r2SCAN+D3(BJ) run on black elemental phosphorus finished: a-axis lattice constant = 3.295 Å, length of lattice vector b = 10.62 Å, lattice parameter c = 4.443 Å, mass per unit volume = 2.647 g/cm3, average nearest-neighbor distance = 2.208 Å, mean interatomic distance between phosphorus and its 3 nearest neighbouring atoms = 2.220 Å; vs lab value: a = 3.314, b = 10.48, c = 4.375 Å (A17 orthorhombic, 300 K, high-pressure powder XRD, on the paper's own axes), density 2.69 g/cm³ (orthorhombic black)
r2SCAN run on AlGa3P3Sb (#6) finished: a-axis lattice constant = 6.539 Å, length of lattice vector b = 3.963 Å, lattice parameter c = 6.874 Å, mass per unit volume = 4.202 g/cm3, average nearest-neighbor distance = 2.395 Å, conventional unit cell angle β = 90.01 degrees
r2SCAN run on ScAlN2 (P4/mmm), at 2 GPa finished: a-axis lattice constant = 3.041 Å, lattice parameter c = 4.312 Å, mass per unit volume = 4.162 g/cm3, average nearest-neighbor distance = 2.150 Å, minimum first-shell distance around Sc = 2.150 Å, longest Sc–X distance (X = first-shell neighbor) = 2.156 Å
HSE06 run on AuGaMg2Se4 (#121) finished: a-axis lattice constant = 5.966 Å, lattice parameter c = 11.44 Å, mass per unit volume = 5.147 g/cm3, average nearest-neighbor distance = 2.485 Å, minimum first-shell distance around Mg = 2.571 Å, longest Mg–X distance (X = first-shell neighbor) = 2.571 Å
r2SCAN run on CuNiRuTa (#47) finished: a-axis lattice constant = 3.501 Å, length of lattice vector b = 3.789 Å, lattice parameter c = 3.974 Å, mass per unit volume = 12.73 g/cm3, average nearest-neighbor distance = 2.579 Å, minimum first-shell distance around Cu = 2.579 Å
r2SCAN run on C4HfSiTi2 (#156) finished: a-axis lattice constant = 3.368 Å, lattice parameter c = 10.60 Å, mass per unit volume = 5.585 g/cm3, average nearest-neighbor distance = 1.987 Å
r2SCAN run on NOTa (#12) finished: a-axis lattice constant = 13.06 Å, length of lattice vector b = 3.857 Å, lattice parameter c = 6.722 Å, mass per unit volume = 8.685 g/cm3, average nearest-neighbor distance = 1.944 Å, conventional unit cell angle β = 107.7 degrees; vs lab value: a = 12.931, b = 3.874, c = 6.698 Å (powder X-ray diffraction, on the paper's own axes)
PBEsol run on β-mercury(II) sulfide (#216) finished: a-axis lattice constant = 5.889 Å, mass per unit volume = 7.566 g/cm3, average nearest-neighbor distance = 2.550 Å, minimum first-shell distance around Hg = 2.550 Å, longest Hg–X distance (X = first-shell neighbor) = 2.550 Å; vs lab value: a = 5.85 Å (zincblende, 300 K), density 7.712 g/cm³ (metacinnabar, X-ray)
r2SCAN run on NiCu5 (P2/m) finished: a-axis lattice constant = 4.332 Å, length of lattice vector b = 2.527 Å, lattice parameter c = 6.154 Å, mass per unit volume = 9.281 g/cm3, average nearest-neighbor distance = 2.496 Å, conventional unit cell angle β = 90.70 degrees
HSE06 run on AsIRa2 (#166) finished: a-axis lattice constant = 4.973 Å, lattice parameter c = 25.80 Å, mass per unit volume = 5.895 g/cm3, average nearest-neighbor distance = 3.480 Å, mean interatomic distance between radium and its 3 nearest neighbouring atoms = 3.359 Å
r2SCAN run on orthorhombic osmium diboride, at 6 GPa finished: a-axis lattice constant = 2.857 Å, length of lattice vector b = 4.657 Å, lattice parameter c = 4.054 Å, mass per unit volume = 13.05 g/cm3, average nearest-neighbor distance = 1.926 Å, minimum first-shell distance around B = 1.809 Å; vs lab value: OsB2 (orthorhombic, Pmmn): a = 4.685, b = 2.873, c = 4.077 Å (powder XRD, on the paper's own axes); OsB2 (orthorhombic, Pmmn) at ambient pressure: density 12.83 g/cm³ (theoretical density from lattice)
HSE06+D3 run on SiSSe (Ima2), at 4 GPa finished: a-axis lattice constant = 5.550 Å, length of lattice vector b = 9.063 Å, lattice parameter c = 5.356 Å, mass per unit volume = 3.430 g/cm3, average nearest-neighbor distance = 2.162 Å, minimum first-shell distance around S = 2.119 Å; vs lab value: SiSSe (phase not stated) at ambient pressure: density 2.67 g/cm³ (orthorhombic, shock-synthesised, X-ray density)
r2SCAN run on AlH6LiRb2 (#164) finished: a-axis lattice constant = 5.873 Å, lattice parameter c = 4.870 Å, mass per unit volume = 2.408 g/cm3, average nearest-neighbor distance = 2.020 Å, mean interatomic distance between rubidium and its 18 nearest neighbouring atoms = 3.234 Å
r2SCAN run on Ga2InP3 (#119), under biaxial strain of -1.2% in the (001) plane finished: a-axis lattice constant = 3.902 Å, lattice parameter c = 17.08 Å, mass per unit volume = 4.433 g/cm3, average nearest-neighbor distance = 2.390 Å, minimum first-shell distance around In = 2.515 Å, longest In–X distance (X = first-shell neighbor) = 2.515 Å
r2SCAN+rVV10 run on h-boron nitride (#194), at 2 GPa finished: a-axis lattice constant = 2.498 Å, lattice parameter c = 6.214 Å, mass per unit volume = 2.454 g/cm3, average nearest-neighbor distance = 1.442 Å, minimum first-shell distance around B = 1.442 Å, longest B–X distance (X = first-shell neighbor) = 1.442 Å; vs lab value: BN (hexagonal (layered), P63/mmc) at ambient pressure: a = 2.504, c = 6.661 Å; BN (hexagonal, P63/mmc) at ambient pressure: density 2.27 g/cm³ (theoretical density)
PBEsol run on La2MgNZn (#123) finished: a-axis lattice constant = 5.097 Å, lattice parameter c = 4.217 Å, mass per unit volume = 5.783 g/cm3, average nearest-neighbor distance = 2.524 Å, minimum first-shell distance around Mg = 2.109 Å, longest Mg–X distance (X = first-shell neighbor) = 2.109 Å